First-principles data

Compound  Symmetry  Case  Functional  Remark  Result  experiment
Mn$_{3}$Pt$_{7}$  C2/m, monoclinic  -1% uniaxial deformation along [010]  DFT-r2SCAN  -  lattice constant a 14.27 Å; lattice constant b 3.889 Å; lattice constant c 5.529 Å; density 16.95 g/cm³; mean distance to the nearest neighbour 2.723 Å; shortest distance from Pt to its first shell of neighbours 2.708 Å  -
Sn$_{4}$Ge$_{10}$SiC  P1, triclinic  -  DFT-r2SCAN  -  lattice constant a 6.992 Å; lattice constant b 8.148 Å; lattice constant c 8.163 Å; density 5.420 g/cm³; mean distance to the nearest neighbour 2.356 Å; shortest distance from C to its first shell of neighbours 2.045 Å  -
ordered Mg$_{0.25}$Hg$_{0.75}$S$_{0.625}$Se$_{0.375}$  P3m1, trigonal  biaxially strained by -1.2% in the (11$\bar{2}$0) plane  DFT-r2SCAN  -  lattice constant a 4.203 Å; lattice constant c 27.11 Å; density 6.519 g/cm³; mean distance to the nearest neighbour 2.541 Å; shortest distance from Se to its first shell of neighbours 2.552 Å; longest distance from Se to its first shell of neighbours 2.671 Å  -
Ga$_{2}$Al$_{4}$P$_{3}$As$_{3}$  P3m1, trigonal  -  DFT-PBEsol  -  lattice constant a 3.926 Å; lattice constant c 19.39 Å; density 3.626 g/cm³; mean distance to the nearest neighbour 2.397 Å  -
InF3  R-3c  -3% biaxial strain in the (0001) plane  DFT-r2SCAN  doubtful: the pseudopotential, basis or grid may have caused an error  lattice constant a 5.089 Å; lattice constant c 15.03 Å; density 5.079 g/cm³  unstrained InF3 (R-3c): a = 5.41, c = 14.377 Å (diffraction); unstrained InF3 (hexagonal, R-3c): density = 4.39 g/cm³ (298 K)
Ti$_{2}$Ta$_{2}$Nb$_{2}$C$_{3}$  C2/m, monoclinic  -0.75% uniaxial deformation along [100]  DFT-r2SCAN  -  lattice constant a 10.85 Å; lattice constant b 3.135 Å; lattice constant c 7.538 Å; density 9.165 g/cm³; mean distance to the nearest neighbour 2.144 Å; shortest distance from C to its first shell of neighbours 2.133 Å  -
W$_{2}$O$_{3}$I$_{2}$Br$_{2}$  P1, triclinic  -  r2SCAN+rVV10  -  lattice constant a 7.433 Å; lattice constant b 8.390 Å; lattice constant c 9.101 Å; density 6.240 g/cm³; mean distance to the nearest neighbour 2.213 Å  -
SrCoInF$_{7}$  C2/c, monoclinic  -  PBE+U  -  lattice constant a 9.563 Å; lattice constant b 9.527 Å; lattice constant c 7.705 Å; β of the conventional cell 128.0 °  -
ordered Hg$_{0.6}$Zn$_{0.4}$Se  R3m, rhombohedral  -  DFT-r2SCAN  -  lattice constant a 4.211 Å; lattice constant c 52.31 Å; density 6.990 g/cm³; mean distance to the nearest neighbour 2.554 Å  -
Ni2Ge  P4/nmm  +1% biaxial strain in the (001) plane  DFT-r2SCAN  -  lattice constant a 3.525 Å; lattice constant c 5.913 Å; density 8.591 g/cm³; mean distance to the nearest neighbour 2.318 Å; shortest distance from Ni to its first shell of neighbours 2.296 Å; longest distance from Ni to its first shell of neighbours 2.700 Å  -
Ti$_{2}$MoCo  Fm$\bar{3}$m, cubic  -  DFT-r2SCAN  -  lattice constant a 6.103 Å; density 7.321 g/cm³; mean distance to the nearest neighbour 2.643 Å  -
ordered In$_{0.8}$Al$_{0.2}$As  Cm, monoclinic  -  DFT-HSE06  -  lattice constant a 14.10 Å; lattice constant b 4.253 Å; lattice constant c 10.41 Å; density 5.259 g/cm³; mean distance to the nearest neighbour 2.567 Å; β of the conventional cell 119.5 °  -
ordered Cd$_{0.6}$Zn$_{0.4}$Te  Cm, monoclinic  -  DFT-r2SCAN  -  lattice constant a 14.97 Å; lattice constant b 4.495 Å; lattice constant c 11.05 Å; density 5.668 g/cm³; mean distance to the nearest neighbour 2.705 Å; β of the conventional cell 119.4 °  -
NbW$_{2}$Mo$_{8}$  C2/m, monoclinic  -  DFT-r2SCAN  -  lattice constant a 10.01 Å; lattice constant b 3.166 Å; lattice constant c 11.42 Å; density 11.68 g/cm³; mean distance to the nearest neighbour 2.726 Å; β of the conventional cell 105.3 °  -
NaAlSe$_{2}$  I$\bar{4}$2d, tetragonal  -0.8% uniaxial deformation along [110]  DFT-HSE06  -  lattice constant a 6.558 Å; lattice constant c 9.839 Å; density 3.264 g/cm³; mean distance to the nearest neighbour 2.516 Å; shortest distance from Na to its first shell of neighbours 2.895 Å; longest distance from Na to its first shell of neighbours 2.900 Å  -
BaAl$_{4}$  I4/mmm, tetragonal  -  DFT-r2SCAN  -  lattice constant a 4.559 Å; lattice constant c 11.33 Å; density 3.458 g/cm³; mean distance to the nearest neighbour 2.869 Å; shortest distance from Ba to its first shell of neighbours 3.497 Å; longest distance from Ba to its first shell of neighbours 3.636 Å  a = 4.566, c = 11.278 Å (body-centred tetragonal BaAl4 type), density = 3.54 g/cm³ (X-ray density)